DFT results

Q: What does PBEsol give for GeSc₂Se₂Te₂ in Imm2 (remark: doubtful: the gap is so narrow that the bands may be inverted)?
A: The hole mass (harmonic mean over directions) is 0.245 m_e.

Task: estimate the PBEsol result for NiPtCo₂ in Cmmm (-2.25% uniaxial deformation along [001]).
Answer: net moment 1.1 μB per atom

Q: What does HSE06 give for LiSbO₃ in R-3?
A: The calculated band gap is 4.7 eV.

Q: What does revPBE give for MoTiSnTe₆ in Cm?
A: The density of states within about 0.2 eV of the Fermi level is 0.536 states/eV per atom.

Task: estimate the WC result for GaYInScN₄ in P2/m (-0.8% uniaxial deformation along [100]).
Answer: calculated band gap 0.2 eV

Task: estimate the AM05 result for PbGeSi2O8 in P3m1.
Answer: hole mass (harmonic mean over directions) 2.137 m_e

Task: estimate the LAK result for HfO2 in C2/m (remark: doubtful).
Answer: hole mass (harmonic mean over directions) 4.755 m_e

Task: estimate the r2SCAN result for ordered TiSi₀.₇₅Ge₀.₂₅ in Fmmm (+1.2% uniaxial deformation along [001]).
Answer: lattice constant a 7.273 Å, lattice constant b 7.551 Å, lattice constant c 8.696 Å, density 4.846 g/cm³, mean distance to the nearest neighbour 2.621 Å and shortest distance from Ge to its first shell of neighbours 2.621 Å

Q: What does LDA give for BiSbSe₃ in R3m?
A: The shear modulus (Hill average) is 29.93 GPa, the Young's modulus (Hill average) is 75.15 GPa, the elastic constant C11 is 103.2 GPa, the elastic constant C12 is 29.16 GPa, the elastic constant C13 is 35.63 GPa and the elastic constant C33 is 63.15 GPa.

Task: estimate the PBE result for Co₃TiHfGeSi₃ in Pm.
Answer: volume 14 Å³ per atom

Task: estimate the PET-OMat-S (machine-learned potential) result for zinc-blende GaN.
Answer: energy of formation -0.5 eV per atom
As measured, GaN (P63mc) has a formation enthalpy of -0.54 eV/atom.

Task: estimate the PBEsol result for Sn₄NbSc in I422 ((110)-plane biaxial strain: +0.75%).
Answer: strain normal to the (110) plane -0.499 %

Task: estimate the WC result for Zn₃CaO₄ in Amm2.
Answer: bulk modulus 121 GPa

Q: What does AM05 give for GaAlSb2 in R3m?
A: The bulk modulus is 52 GPa.

Q: What does LDA give for Al₄InAs₄Sb in Imm2 (uniaxial [100] strain of +2.4%, laterally clamped)?
A: The mean distance to the nearest neighbour is 2.508 Å, the shortest distance from Al to its first shell of neighbours is 2.469 Å and the longest distance from Al to its first shell of neighbours is 2.636 Å.

Q: What does PBEsol give for LiAsF₆ in R-3 (shear strain of +1.12% between the [11-20] and [1-100] directions)?
A: The energy relative to the unstrained cell is 0.081 meV/atom and the shear stress is 0.210 GPa.

Task: estimate the LDA+SOC result for AlB2-type YSi₂.
Answer: density of states within about 0.2 eV of the Fermi level 0.579 states/eV per atom and mean Fermi velocity 6.959 10⁵ m/s

Task: estimate the PBEsol result for MoZrN₂ in P-3m1 (5 GPa).
Answer: change in volume -1.606 %

Q: What does SevenNet-l3i5 (machine-learned potential) give for rock-salt GeS in Fm-3m?
A: The volume is 20 Å³ per atom.
Experiment gives GeS (Pnma) a volume of 20.54 Å³/atom (diffraction).

Task: estimate the PBE result for ZnHgSiS₄ in I-4.
Answer: calculated smallest direct gap 1.964 eV

Q: What does PET-OMAD-S (machine-learned potential) give for AlSc₂YN₄ in Cm?
A: The bulk modulus is 177 GPa.

Q: What does optB88-vdW give for ZrNb2RuSi4 in Pm?
A: The density of states within about 0.2 eV of the Fermi level is 0.598 states/eV per atom.

Q: What does PET-OMat-S (machine-learned potential) give for Ga₅InP₃As₃ in Cm ((001)-plane biaxial strain: -1.5%)?
A: The volume is 23 Å³ per atom.

Q: What does r2SCAN give for CoNiPAs in Pmm2?
A: The density of states within about 0.2 eV of the Fermi level is 0.564 states/eV per atom.